Simulation summary

RPBE predicts that the Ta₂Si(001) surface (I4/mcm) (slab: large) has a hydrogen adsorption energy calculated with the RPBE functional of -0.96 eV. r2SCANh gives W₂₄N₄₇H (C2) a net magnetization of 0.00 μB per atom. r2SCAN meta-GGA gives Sc3Ga4TiO12 (P-1) a net magnetization of 0.00 μB per atom. r2SCAN meta-GGA predicts that Zn3BeAlAsS4 (P21) has a mass density of 3.79 g/cm3, a formation energy with respect to competing phases of 31 meV atom⁻¹ and a cohesive energy per atom of 3.58 eV/atom. r2SCAN meta-GGA predicts that Mo₂Os₂N (P6₃/mmc) has a mean atomic volume of 12.7 Å3/atom. r2SCAN meta-GGA predicts that Nb₄C₅ (Pm) (no spin) has a mass density of 7.02 g/cm3, a cohesive energy per atom of 7.37 eV/atom and a density of states at the Fermi level of 0.30 per eV per atom. r2SCAN+rVV10 gives BaCuGeO (P4/nmm) a mass density of 5.57 g/cm3, a formation energy with respect to competing phases of 427 meV atom⁻¹, a cohesive energy per atom of 4.35 eV/atom and a density of states at the Fermi level of 0.66 per eV per atom. r2SCAN+rVV10 gives CsTaO₃ (Fd3̄m) (remark: with most of the surface rearranged) a proportion of the equilibrium particle surface occupied by the dominant facet type of 100 %, a degree of flatness of the equilibrium particle shape of 1, an elongation of the equilibrium crystal shape of 1, a sphericity of the Wulff shape of 0.97 and an energy of formation of a 5 nm nanocrystal of -2.761 eV/atom. r2SCAN+rVV10 gives Vac(O)[0] in MnSn₃O₈ (P2₁/c) (O-rich) a defect formation enthalpy ΔHf of 2.84 eV. a search for hops corrected in HSE06 (with a learned potential, which alone relaxed some or all structures) predicts that WSi₂O₆ (C2/c) (remark: here with no correction for the supercell's size) has a copper interstitial migration energy along the most favorable pathway (HSE06) of 0.55 eV. r2SCAN meta-GGA gives ScZr₂As₃ (P4/nmm) (slab: large) a r²SCAN adsorption energy of H of 0.20 eV. G0W0 with spin-orbit coupling gives ordered GeSe₀.₅S₀.₅ (Pmc2₁) a calculated energy band gap of 1.76 eV. Experimentally, GeSe0.5S0.5 (alloy, Pnma) has a band gap of 1.28 eV (optical absorption). r2SCAN+rVV10 predicts that K₅TlBi₄Se₂S₈ (R3̄m) has a mass density of 5.06 g/cm3 and a formation energy with respect to competing phases of 18 meV atom⁻¹. r2SCAN+rVV10 gives Zr₈Si₇Te₉ (P4̄m2) a rigidity modulus of 40 GPa and an elastic modulus of 96 GPa. r2SCAN+U+rVV10 gives CoMn₂O₆ (P3̄1m) a rigidity modulus of 48 GPa and an elastic modulus of 119 GPa. the study of doping limits (r2SCAN, against HSE06's band edges) predicts that LiCuP₂N₄ (P222₁) has an n-type doping limit below the CBM of 2.30 eV and an E_pin(p-type) − E_VBM of -1.40 eV. r2SCAN meta-GGA gives LaAl₄C₃N (Cm) a net magnetization of 0.00 μB per atom. r2SCAN meta-GGA gives the (221) surface of Pt2CoAl (P4/mmm) a workfunction of 4.62 eV. RPBE against the same mixture relaxed again gives CaTi₂Nb₄N₁₀ (Cm) (compare: mixture) an energy above the competing-phase mixture (RPBE) of 59 meV atom⁻¹. HSEsol gives YAgBr4 (Cmmm) a formation energy from the elements of -1.53 eV/atom. r2SCAN meta-GGA predicts that the KSrBiMoO₆(100) surface (Pna2₁) has an ionisation energy of 6.14 eV. the study of a defect (r2SCAN+rVV10, against HSE06's band edges) gives Sc(Hf) in alpha-HfNBr a formation energy of the dopant with the Fermi level at midgap of 0.60 eV. HSE06 hybrid DFT predicts that Ca6Sc2O9 (P-31m) has a calculated minimum direct band gap of 5.67 eV. r2SCAN+rVV10 gives the (110) surface of CaIr2B2 (Fddd) a workfunction of 4.66 eV.